HgCdSTe (R3m), N substituting for S, 1 in 7
functional: HSE06
calculated E_LUMO − E_HOMO: 0.000 eV

strontium lead tin oxide SrPb2SnO (P4/mmm, #123)
functional: PBEsol
average volume per atom: 25 Å³ per atom

intermetallic TiRu2Ni2Al3 (Cm, #8)
functional: rMS-RPBEl
average DOS within approximately ±0.4 eV of the Fermi level: 0.436 states/eV per atom

PbCd3Se2S2 (Pmm2)
functional: HSE06
calculated electronic band gap: 1.7 eV

NiSi (Pmmn), Pd substituting for Ni, 1 in 16
functional: r²SCAN
average DOS within approximately ±0.4 eV of the Fermi level: 0.264 states/eV per atom

AlGa5N3As3 (P3m1, #156), Si(Ga) (site 5 of 5), on 1 of 15 sublattice sites
functional: r²SCAN
substitutional energy: 0.1 eV

Mg15AgSi8 (Cm)
functional: WC
average DOS within approximately ±0.4 eV of the Fermi level: 0.254 states/eV per atom

skippenite (Bi2Se2Te) (R-3m), Na substituting for Bi, 1 in 14
functional: r²SCAN
calculated largest energy gap near the Fermi level: 1.175 eV
calculated E_LUMO − E_HOMO: 0.000 eV
lab value: undoped Bi2Se2Te (alloy, R-3m): band gap = 0.25 eV (ARPES at 10-80 K)

ordered InP0.75As0.25 (P3m1, #156), neutral In(i), 32-atom host supercell, chemical potentials taken from the elemental phases
functional: HSE06
remark: doubtful: it includes the strain energy of another functional's geometry
E_f: 3.1 eV

ZrBr2I2 (P-1), Ti substituting for Zr, 1 in 6
functional: r²SCAN+D3(BJ)
cell length a: 6.988 Å
cell parameter along the b axis: 7.087 Å
lattice constant c: 7.907 Å
average bond length at the dopant site (2 nearest neighbors): 2.349 Å
lattice volume change on a per-atom basis: -1.290 %

ordered Mg0.5Zn0.5Si0.5Ge0.5O3 (Cm, #8)
functional: PBEsol
one-third of the trace of the high-frequency dielectric tensor: 4.088
polarization-averaged long-wavelength refractive index: 2.022

intermetallic RuIrCo3, (010) slab, approximately 7 Å thick, indexed in the ordered unit cell, with Ni on the outermost Co sites
functional: PBEsol
net spin moment: 0.3 Bohr magnetons per atom